First-principles data

Q: What does PBE give for a neutral tantalum vacancy defect in α-CTa<sub>2</sub> (27-atom simulation cell)?
A: The DOS within ~0.4 eV of E<sub>F</sub> is 0.431 states/eV per atom.

Task: estimate the PET-MAD-S 1.6+D3(BJ) (machine-learned potential) result for cubic CaRbF<sub>3</sub>.
Answer: V/N 17.4 Å³ per atom
In the lab, it shows a volume of 17.56 Å³/atom (diffraction).

Q: What does WC give for the (0001) surface of Ti3N2 (R-3c) (7.2 Å film)?
A: The computed electronic band gap is 0.00 eV.

Task: estimate the PBE result for a (11-20)-oriented slab of ordered Hf<sub>0.5</sub>Zr<sub>0.5</sub> (roughly 10 Å in thickness, outermost Hf sites occupied by Li).
Answer: WF 3.14 eV

Task: estimate the PBEsol result for Sc3Al2N5 (C2/m).
Answer: cell parameter a 10.14 angstrom, b-axis length 9.190 angstrom and lattice constant c 7.473 angstrom

Task: estimate the PBE result for nitrogen on the carbon site (next to 3 C and 1 Si) in SiC<sub>3</sub> (#160) (-0.75% biaxial strain in the (0001) plane (cubic {111}), 1 in 21 substituted).
Answer: computed largest spacing between adjacent energy levels near the Fermi level 0.384 eV and computed occupied-unoccupied gap 0.222 eV

Task: estimate the PBEsol result for Ga<sub>2</sub>AsN (#8).
Answer: V/N 16.1 Å³ per atom

Q: What does PBE give for a (100)-oriented surface of ordered Ga<sub>0.5</sub>Al<sub>0.5</sub>As (#31) (8.1 Å slab)?
A: The average nearest-neighbor distance is 2.457 angstrom, the distance between the top and bottom atomic planes of the slab is 6.532 angstrom and the shortest interatomic distance d<sub>min</sub> is 2.434 angstrom.

Task: estimate the r2SCAN result for a (010)-oriented surface of ordered RhSi<sub>0.5</sub>Ge<sub>0.5</sub> (#26) (19.3 Å slab).
Answer: surface energy per unit area 2.26 J/m^2

Task: estimate the PBE result for a (010)-oriented surface of MgAl<sub>4</sub> (#2) (18.8 Å slab).
Answer: DOS within ~0.2 eV of E<sub>F</sub> 0.405 states/eV per atom

Task: estimate the PET-OMat-S (machine-learned potential) result for K4HgP2 (R-3m).
Answer: E<sub>f</sub> -0.38 eV/atom

Q: What does mBJ give for cadmium aluminum selenide (#5)?
A: The electron band mass is 0.25 m₀.